Simulation summary

HSE06 predicts that Ge3PbTe4 (#160) (at 1 GPa) has a calculated band gap of 0.8 eV.
rSCAN gives AlAuCo (#216) (remark: not the ground state) a net spin moment of 0.6 μB per atom.
BEEF-vdW gives Pd4CuAg (C2/m) a volume of 16 Å^3/atom.
SevenNet-0 (machine-learned potential) predicts that C6Si4VW (#156) has a volume of 11 Å^3/atom.
PET-MAD-S 1.6 (machine-learned potential) predicts that Pt6TiZn (#123) has an elastic stiffness coefficient c44 of 95.18 GPa, a Hill-averaged Poisson ratio of 0.313, a polycrystalline longitudinal sound velocity of 4.108 km s⁻¹, a vt (polycrystal) of 2.142 km s⁻¹ and a θD from the mean sound velocity of 289.7 K.
r2SCAN predicts that MoO3Sr (#74) (+2.25% shear strain between [100] and [001]) (remark: doubtful) has an electronic density of states near the Fermi level (within about 0.2 eV) of 0.410 states/eV per atom.
HSE06 gives C2Sc3 (#164) a ΔHf of -0.6 eV atom⁻¹.
HSE06 gives Na2CdPb (Cmcm) a calculated band gap of 0.0 eV.
mTASK predicts that Li3NpS4 (Pmmm) has a net spin moment of 0.3 μB per atom.
HSE06 predicts that AcBiCd2O6 (#146) (-1.2% biaxial strain in the (0001) plane) has a calculated lowest direct band-gap energy E_dir of 2.450 eV, a harmonic mean of the directional hole effective masses of 2.686 m₀, an E(ε) − E(0) of 3.285 meV atom⁻¹ and a mean in-plane stress σ∥ (positive = tensile) of -2.789 GPa.
BLYP+D3(BJ) predicts that ordered BBr1.5I1.5 (#6) (at 2 GPa) has a volume of 28 Å^3/atom.
MS-B86bl predicts that Ni5Pt (#189) has a net spin moment of 0.7 μB per atom.
PBEsol predicts that trirutile O6Ta2V (+1% biaxial strain in the (100) plane) (remark: not the ground state) has a volume of 11 Å^3/atom. In the lab, unstrained O6Ta2V (P42/mnm) shows a volume of 11.05 Å³/atom (diffraction).
PET-MAD-S 1.6 (machine-learned potential) predicts that CuF6K (#148) has a K0 of 24 GPa.
PET-OMat-S (machine-learned potential) predicts that ordered ZrIn0.5Al0.25Ga0.25 (#65) (-2% biaxial strain in the (001) plane) has an E(ε) − E(0) of 8.271 meV atom⁻¹ and a mean in-plane stress σ∥ (positive = tensile) of -3.243 GPa.
SevenNet-l3i5 (machine-learned potential) gives CNb2V (#194) an elastic stiffness coefficient c44 of 38.08 GPa, a Hill-averaged Poisson ratio of 0.373, a polycrystalline longitudinal sound velocity of 5.744 km s⁻¹, a vt (polycrystal) of 2.588 km s⁻¹ and a θD from the mean sound velocity of 357.5 K.
PBEsol predicts that Al2B3As3Sb2 (Imm2) (+2% uniaxial strain along [010]) has a volume of 19 Å^3/atom.
PBEsol+DMFT predicts that CoFeZn (#194) (on the lattice of FeCoSi) has a calculated band gap of 0.0 eV.
r²SCAN+rVV10 predicts that Sb4SSe3Te2 (R3m) (-2% biaxial strain in the (0001) plane) has a harmonic mean of the directional hole effective masses of 3.021 m₀.
PBEsol gives InMg2Rh3 (#123) (on the lattice of Rh3Zn2In) a K0 of 195 GPa.
PBEsol+SOC gives InAl5As3P3 (P3m1) (-2.25% uniaxial strain along [11-20]) a calculated lowest direct band-gap energy E_dir of 0.992 eV.
LDA predicts that B2Ga (#191) has a volume of 9 Å^3/atom.
PBEsol gives MnAuAg (I4mm) (remark: without LO-TO splitting) a highest-frequency Γ mode without LO–TO splitting of 193 cm^-1.
PET-MAD-S 1.6+D3(BJ) (machine-learned potential) predicts that As4S3Se2 (#15) (-2.4% uniaxial strain along [100]) has an E(ε) − E(0) of 2.354 meV atom⁻¹ and a σ (uniaxial, tension positive) of -1.278 GPa.